DFT results

## trigonal Al3Cu4Ir [P3m1]
DFT (r2SCAN) results
calculated band gap: 0.00 eV

## tetragonal La4SiGeS2 [I-4m2]
hybrid DFT (HSE06) results
calculated band gap: 0.00 eV

## tetragonal ScGe2TaO8 [I-4m2]
SCAN results
calculated band gap: 4.28 eV

## tetragonal Pt6SiGe [I-42m]
hybrid DFT (HSE06) results
calculated band gap: 0.00 eV

## trigonal Sn4Si3C [P3m1], biaxially strained by +0.75% in the (0001) plane
DFT (r2SCAN) results
calculated band gap: 0.00 eV

## triclinic GaAlZn2Ag2Te6 [P1], P = 3 GPa
hybrid DFT (HSE06) results
calculated band gap: 1.31 eV

## CuPt-type AlInP2, P = 4 GPa
hybrid DFT (HSE06) results
calculated band gap: 1.96 eV
measured: Al0.5In0.5P (alloy, F-43m): smallest direct gap 2.61 eV (film, 6e+17 carriers per cm³, p-type cladding layer in laser structure, photoreflectance)

## trigonal Sr2GeN2F2 [P-3m1]
hybrid DFT (HSE06) results
calculated band gap: 2.94 eV

## rhombohedral magnesium sulfide [R3m], in the MgSe lattice
DFT-PBEsol results
calculated band gap: 2.66 eV

## MoAl5 [P-62m]
hybrid DFT (HSE06) results
calculated band gap: 0.00 eV

## monoclinic Ag2K3CsSb2 [Pm]
Hartree-Fock results
calculated band gap: 5.73 eV

## W2V3C5 [P-6m2]
hybrid DFT (HSE06) results
calculated band gap: 0.00 eV

## trigonal ZnH2CdO2Cl2 [P3m1]
DFT-PBEsol results
calculated band gap: 2.56 eV

## orthorhombic Al2GaZnIr2Ti3 [Amm2]
DFT-PBEsol results
calculated band gap: 0.00 eV

## orthorhombic AgCNS
hybrid DFT (HSE06) results
calculated band gap: 3.42 eV
measured: AgCNS (C2/c): band gap 3.4 eV (powder, nanostructure, diffuse reflectance)

## monoclinic barium yttrium tantalate [C2/m], in the Ba2LaTaO6 lattice
MGGAC results
calculated band gap: 4.04 eV
measured: unstrained Ba2YTaO6 (Fm-3m): band gap 4.6 eV (powder, diffuse reflectance)

## rhombohedral Zn2HgMgS4 [R3m]
DFT-PBEsol results
calculated band gap: 0.94 eV

## YCu2As2 [P-3m1]
DFT-PBEsol results
calculated band gap: 0.00 eV

## rhombohedral Ga7P2As4Sb [R3m], in the In7P2As4Sb lattice
vdW-DF-cx results
calculated band gap: 0.00 eV

## Zr2Mo3Ir [R-3m]
mBEEF results
calculated band gap: 0.00 eV

## tetragonal In2CaSe4 [I422]
evGW0@r2SCAN results
calculated band gap: 2.85 eV

## WOI4 [I4/m]
vdW-DF-cx results
calculated band gap: 0.00 eV

## tetragonal SnAlCuSe4 [I-4], biaxially strained by +1% in the (001) plane
DFT-PBEsol results
calculated band gap: 0.47 eV
measured: unstrained SnAlCuSe4 (tetragonal): band gap 1.9 eV

## trigonal Hg3Cd3S2Se4 [P3m1]
HISS results
calculated band gap: 0.80 eV